Simulation summary

At the HSE06 level, monoclinic F2PtS6 (No. 12) (in the unit cell of NiS6F2) shows a computed energy gap of 2.44 eV.
At the SCAN+rVV10 level, rhombohedral Bi2TeZn (No. 160) shows an E_f of -0.10 eV per atom.
At the HSE06 level, monoclinic HfNi2Si8Ti (No. 10) shows an average DOS within approximately ±0.4 eV of the Fermi level of 0.276 states/eV per atom and a highest Γ-point phonon frequency of the simulation cell of 458.4 1/cm.
According to PET-OMat-S (machine-learned potential), PtNiCuAl3 (P4mm) has a bulk modulus of 148 GPa.
At the PBEsol level, hexagonal AgHfIn (No. 194) (remark: without LO-TO splitting) shows a highest-frequency Γ mode without LO–TO splitting of 188 1/cm.
According to r²SCAN, monoclinic AgAl7 (No. 12) has a ρ of 3.813 g/cc, an average nearest-neighbor distance ⟨dNN⟩ of 2.818 angstrom, an a-axis lattice constant of 9.849 angstrom, a lattice parameter b of 5.679 angstrom, a c of 4.891 angstrom and a cell angle beta (conventional cell) of 109.2 degrees.
At the AM05 level, ZrPd5As (P4/mmm) (remark: doubtful: it includes the strain energy of another functional's geometry) shows an E_f of -0.65 eV per atom.
According to r²SCAN, IrAg2Cu3 (P2/m) has a ρ of 11.98 g/cc, an average nearest-neighbor distance ⟨dNN⟩ of 2.572 angstrom, an a-axis lattice constant of 4.507 angstrom, a lattice parameter b of 2.733 angstrom, a c of 6.792 angstrom and a cell angle beta (conventional cell) of 97.58 degrees.
At the HSE06 level, monoclinic Pb2SSe (No. 12) shows a computed lowest direct band-gap energy E_dir of 0.832 eV. In the lab, PbS0.5Se0.5 (alloy, Fm-3m) shows a band gap of 0.33 eV (300 K).
According to PBEsol, monoclinic Fe3S4Ti2 (No. 8) has a bulk modulus of 102 GPa.
According to BEEF-vdW, tetragonal AlBiO2S (No. 99) has an elastic Debye temperature θD of 376.8 K.
At the r²SCAN level, tetragonal N2SiSr (No. 122) shows an effective mass of electrons of 1.06 m_e.
At the r²SCAN level, RbLi2Bi (Pmmn) shows a volume of 31.3 Å³ per atom.
At the HISS level, monoclinic F8OW2 (No. 12) shows a computed energy gap of 1.61 eV.
According to PBEsol, trigonal Mg6O5Se (No. 157) has a directionally averaged lattice thermal conductivity κL at 300 K of 12.73 W/m·K, a κL perpendicular to c at 300 K of 11.65 W/m·K, a κph ∥ c at 300 K of 14.89 W/m·K and a directionally averaged lattice thermal conductivity at 300 K without isotope scattering of 13.28 W/m·K.
According to PBEsol, rhombohedral BaPbSe2 (No. 166) has a bulk modulus of 46 GPa.
According to PBEsol, orthorhombic Co3Mn2RuSn2 (No. 69) has a total magnetic moment per atom of 1.13 μ_B/atom.
At the r2SCAN+SOC level, orthorhombic Cd6PdPtSr2 (No. 38) (remark: doubtful: it includes the strain energy of another functional's geometry) shows an E_f of -0.42 eV per atom.
According to PBEsol, orthorhombic Mo3TaW2 (No. 35) has a volume of 15.8 Å³ per atom.
At the WC level, rhombohedral Co2Ge2Ni (No. 160) (pressure: 8 GPa) shows a computed energy gap of 0.00 eV.
According to LDA, MgCuNiAl (F-43m) has a lowest ω_opt(Γ) (< 0 if imaginary) of 138.2 1/cm.
At the LDA level, hexagonal LaPdSn (No. 189) (under uniaxial strain of +1.5% in the [11-20] direction) shows an average DOS within approximately ±0.2 eV of the Fermi level of 0.303 states/eV per atom.
According to HSE06, rhombohedral CdPbSTe (No. 160) has a volume of 33.5 Å³ per atom.
According to OFR2, orthorhombic GaLa2Pd (No. 38) (remark: doubtful: it relaxed to a cell whose proportions differ from the given one's by over 8%) has an E_f of -0.69 eV per atom.